Calculated properties

Calculations on a tetragonal RbInTe2(110) slab [I4/mcm] with r2SCAN yield an ionization potential of 3.45 eV.
In the lab, YVO4 (I41/amd) shows a volume of 13.28 Å³/atom (diffraction). Calculations on zircon-type yttrium orthovanadate with r2SCAN+U yield a volume of 13.3 Å³ per atom.
Calculations on triclinic Ba3NbO6 [P1] with r2SCAN+rVV10 yield a calculated band gap of 1.14 eV.
Calculations on tetragonal KGaTe2 [I-42d] with r2SCANh yield an electronic permittivity of 5.75, a lowest optical vibration at Γ of 34 cm⁻¹ and a highest vibration at Γ, with the longitudinal shift of 237 cm⁻¹.
With r2SCAN, we obtain for Ni3PtGa4 [R3] a plasma energy in r2SCAN of 3.15 eV, a resistivity at 300 K of a square wire 8 nm wide in r2SCAN of 44.5 μΩ cm, a phonon-limited resistivity at 77 K by Ziman's formula of 3.82 μΩ cm, a Drude lifetime of the electrons at 300 K in r2SCAN of 21.0 fs, a rise of the phonon-limited resistivity with temperature at 300 K in r2SCAN of 0.360 % per K and a ratio of the highest to the lowest resistivity by direction in r2SCAN of 1.04.
Calculations on Na7Cd2 [P-3m1] with r2SCAN+rVV10 yield a shear modulus of 4 GPa and a Young's modulus of 10 GPa.
With r2SCAN, we obtain for an orthorhombic Zn4MnSe4S(110) slab [Imm2] a surface energy of 0.60 J/m².
Calculations on a tetragonal Mn3Co4Ga(100) slab [I4/mmm] with r2SCAN yield a work function of 4.50 eV.
With r2SCAN+rVV10, we obtain for cubic As5Se8 [F-43m] a calculated band gap of 0.00 eV.
Calculations on trigonal Ga7Pb2 [P-31m] with r2SCAN yield an energy of formation of 0.16 eV per atom.
With r2SCAN+rVV10, we obtain for a tetragonal Cs2CuO2(110) slab [I4/mmm] a work function of 3.12 eV.
With r2SCAN, we obtain for trigonal LuAgTe2 [P3m1] a net moment of 0.00 μB per atom.
Calculations on BaCaTi2O6 [Amm2] with HSE06, of the electrons alone, at long wavelengths yield a birefringence of 0.086 and a refractive index of 2.191.
With Boltzmann equation in r2SCAN+U, we obtain for monoclinic ScV2O6 [Cm] (remark: without scattering by spins) a ratio of the lattice thermal conductivity in r2SCAN+U at 300 K in the best direction to that in the worst of 2.35, a lattice thermal conductivity in r2SCAN+U at 300 K in the worst direction of 1.52 W/(m K) and a mean lattice thermal conductivity at 300 K by the Boltzmann equation in r2SCAN+U of 2.86 W/(m K).
Calculations on orthorhombic Ta2NbMoTe8 [Imm2] with vdW-DF3-opt2 yield an energy of formation of -0.33 eV per atom.
With r2SCAN+rVV10, we obtain for an orthorhombic CsErCdTe3(130) slab [Cmcm] a surface energy of 0.39 J/m².